{"compound": "Pt8Cu", "space_group": "I4/mmm", "method": "GFN1-xTB (tight binding)", "volume [A^3/atom]": 16.9}
{"compound": "Ir3Rh3Pt2Al8", "space_group": "C2/m", "method": "GGA-PBEsol", "volume [A^3/atom]": 13.5}
{"compound": "Ta2WAl", "space_group": "P4/mmm", "method": "PET-MAD-S 1.6 (machine-learned potential)", "volume [A^3/atom]": 16.7}
{"compound": "InZnI3", "space_group": "C2/m", "method": "DFT-LDA", "volume [A^3/atom]": 34.6}
{"compound": "Pb3CdSe4", "space_group": "R-3m", "method": "r²SCAN+rVV10", "volume [A^3/atom]": 27.2}
{"compound": "Ga6AlPSb6", "space_group": "Imm2", "system": "(001)-plane biaxial strain: -2%", "method": "r²SCAN+rVV10", "volume [A^3/atom]": 26.5}
{"compound": "MnCo3Ga2", "space_group": "P-3m1", "system": "uniaxial strain ε = -1.2% along [1-100]", "method": "GGA-PBEsol", "volume [A^3/atom]": 11.3}
{"compound": "TiCu2Pt", "space_group": "P4/mmm", "method": "GGA-PBEsol", "volume [A^3/atom]": 13.4}
{"compound": "CdSnZn2O4", "space_group": "P2/m", "method": "GGA-PBEsol", "volume [A^3/atom]": 12.0}
{"compound": "WGe2", "space_group": "I4/mmm", "system": "(001)-plane biaxial strain: +3.6%", "method": "optB88-vdW", "volume [A^3/atom]": 16.8}
{"compound": "RuNi2Cu3", "space_group": "Pm", "system": "(010)-plane biaxial strain: +1%", "method": "MACE-MPA-0 (machine-learned potential)", "volume [A^3/atom]": 12.2}
{"compound": "NaCd2GaO4", "space_group": "I-42m", "method": "r2SCAN meta-GGA", "volume [A^3/atom]": 14.7}
{"compound": "UGeSe", "space_group": "I4/mmm", "experiment": "volume = 21.87 Å³/atom (diffraction)", "method": "MACE-MPA-0 (machine-learned potential)", "volume [A^3/atom]": 21.6}
{"compound": "MgZn2Te3", "space_group": "Imm2", "method": "r2SCAN meta-GGA", "volume [A^3/atom]": 30.2}
{"compound": "LaFeSi3", "space_group": "I4mm", "system": "uniaxial strain ε = -4.5% along [110]", "method": "GGA-PBEsol", "volume [A^3/atom]": 16.3}
{"compound": "RbNaNiO2", "space_group": "C2/m", "method": "PBE+U", "volume [A^3/atom]": 17.2}
{"compound": "ScRu2GeSi", "space_group": "I4mm", "method": "GGA-PBEsol", "volume [A^3/atom]": 16.0}
{"compound": "Ba2Ni3O8", "space_group": "C2/m", "method": "GGA-PBEsol", "volume [A^3/atom]": 12.9}
{"compound": "Ti5MnRh4", "space_group": "P4/mmm", "method": "r²SCAN+rVV10", "volume [A^3/atom]": 14.2}
{"compound": "AuCuCl6", "space_group": "R-3", "method": "r2SCAN meta-GGA", "volume [A^3/atom]": 22.3}
{"compound": "NaCaCoH6", "space_group": "F-43m", "method": "optB88-vdW", "volume [A^3/atom]": 9.2}
{"compound": "AgInSiSe4", "space_group": "I-4", "method": "GGA-PBEsol", "volume [A^3/atom]": 24.9}
{"compound": "Cs2PbF6", "space_group": "Fm-3m", "method": "GGA-PBEsol", "volume [A^3/atom]": 21.9}
{"compound": "Sc8AsP5S2", "space_group": "Immm", "method": "SevenNet-l3i5 (machine-learned potential)", "volume [A^3/atom]": 18.8}
{"compound": "delta-GaSe", "system": "uniaxial strain ε = +1.2% along [1-100]", "experiment": "unstrained GaSe (P63mc): volume = 24.41 Å³/atom (diffraction)", "method": "HSE06+D3", "volume [A^3/atom]": 25.3}
{"compound": "RbKZnTe", "space_group": "F-43m", "method": "AM05+U", "volume [A^3/atom]": 37.3}
{"compound": "SrNi3O4", "space_group": "Cmmm", "method": "GGA-PBEsol", "volume [A^3/atom]": 12.7}
{"compound": "GeSe", "space_group": "F-43m", "experiment": "GeSe (Pnma): volume = 22.91 Å³/atom (diffraction)", "method": "r²SCAN+rVV10", "volume [A^3/atom]": 30.6}
{"compound": "C10H10O4S2", "space_group": "P-1", "system": "at 4 gigapascals", "experiment": "C10H10O4S2 (P-1) at ambient pressure: volume = 10.29 Å³/atom (296 K, diffraction)", "method": "rVV10", "volume [A^3/atom]": 8.5}
{"compound": "NaAlZr2O6", "space_group": "Pmm2", "method": "SevenNet-l3i5+D3(BJ) (machine-learned potential)", "volume [A^3/atom]": 13.3}
{"compound": "KNiO6I", "space_group": "P312", "system": "uniaxial strain ε = -1.2% along [0001]", "method": "vdW-DF-C09", "volume [A^3/atom]": 14.5}
{"compound": "RbAgC2", "space_group": "P4/mmm", "method": "GGA-PBEsol", "volume [A^3/atom]": 26.1}